Ba₃O₉RuSnZr (space group Amm2) by SevenNet-l3i5 (machine-learned potential) => lowest optical phonon at the zone centre (negative if imaginary) -98.70 cm⁻¹
CoPt2Ni (space group Pmmm), +1.5% biaxial strain in the (100) plane by GGA-PBEsol => lattice constant a 2.641 Å, lattice constant b 3.675 Å, lattice constant c 5.416 Å, density 16.05 g/cm³, mean distance to the nearest neighbour 2.635 Å, shortest distance from Ni to its first shell of neighbours 2.639 Å
AgBr₂Cu (space group R3m), under uniaxial strain of +2.25% in the [0001] direction, other dimensions fixed by GFN1-xTB (tight binding) (remark: doubtful) => hole mass (harmonic mean over directions) 2.857 m_e
HfSb (space group Pm3̄m), lattice parameters set to HfPb values by r²SCAN => density of states within about 0.2 eV of the Fermi level 1.056 states/eV per atom, mean Fermi velocity 4.716 10⁵ m/s
GeSc₂Se₂Te₂ (space group I4̄m2), at 3 GPa by MACE-MPA-0 (machine-learned potential) => volume 25.4 Å³ per atom
PbSe, sheet by HSE => calculated band gap 1.71 eV
As₅Ga₆P (space group Cm), (001) biaxial strain, ε = -0.75% by GFN1-xTB (tight binding) => energy relative to the unstrained cell 1.011 meV/atom, mean in-plane stress, positive in tension -0.922 GPa
WZ indium phosphide, +2% biaxial strain parallel to (0001), zero out-of-plane strain by GGA-PBEsol => calculated band gap 0.49 eV; vs measured: InP (P63mc): band gap = 1.42 eV (nanostructure, 300 K, photoluminescence)